DFT results

compound & symmetry & case & method & remark & result & observed \\
\hline
xenotime-type ScPO4 & - & biaxial ε_∥ = +1%, (001) plane & PBEsol & doubtful & conduction-band effective mass 4.13 m0 & - \\
AlN & - & at a pressure of 12 GPa & r²SCAN+D4 & without LO-TO splitting & highest Γ-point phonon frequency 788 cm⁻¹ & AlN (F-43m): highest zone-centre phonon 646 cm⁻¹ (film, infrared spectroscopic ellipsometry) \\
KGaGeO4 & P63 & - & WC & doubtful: it includes the strain energy of another functional's geometry & formation energy -1.85 eV atom⁻¹ & - \\
trigonal ordered W0.5Mo0.5S1.5Te0.5 & P3m1 & biaxial ε_∥ = +3%, (0001) plane & PBE+D3(BJ) & - & E_strain 25.04 meV atom⁻¹; avg. in-plane stress (+ = tension) 6.880 GPa & - \\
orthorhombic TiSi3O8 & Cmmm & biaxial ε_∥ = -2.4%, (100) plane & LDA & - & hole conductivity effective mass (directional harmonic mean) 1.505 m0 & - \\
monoclinic CoRu3Si4 & Pm & at a pressure of 2 GPa & PBE & - & cell parameter a 5.673 angstrom; unit cell dimension b 2.945 angstrom; c lattice constant 6.273 angstrom; volumetric mass density 7.518 g/cc; nearest-neighbor distance averaged over all atoms 2.392 angstrom; distance from silicon to the closest atom in its first coordination shell 2.344 angstrom & - \\
rutile GeO2 & P42/mnm & +0.75% uniaxial strain along [110] & HSE06+D3(BJ) & - & theoretical smallest valence-to-conduction band gap at the same k-point 3.025 eV & unstrained GeO2 (rutile, P42/mnm): band gap 4.68 eV (10 K, optical absorption) \\
tetragonal In3PSb2 & I-4m2 & - & LDA & - & V/N 30.5 Å³ per atom & - \\